YIn2Sc2N5 [R3m] was studied in HSE06, where its electron band mass equals 0.55 m0. VPd2Pt [P4/mmm] (-1.6% biaxial strain in the (100) plane) was studied in PBEsol, where its average DOS within approximately ±0.2 eV of the Fermi level equals 1.058 states/eV per atom, its avg. Fermi velocity vF equals 2.399 10⁵ m/s, its spin polarization near the Fermi level equals 84.37 %, its highest spin moment of any atom equals 1.313 Bohr magnetons, its energy relative to the unstrained structure equals 7.599 meV per atom and its avg. in-plane stress (+ = tension) equals -5.430 GPa. Rh3Ti [Pm-3m] was studied in LDA, where its average volume per atom equals 13.4 Å^3/atom. Measurements on it find a volume of 13.96 Å³/atom (diffraction). MgLiSeI [R3m] was studied in PBEsol+D3, where its calculated E_gap equals 3.04 eV.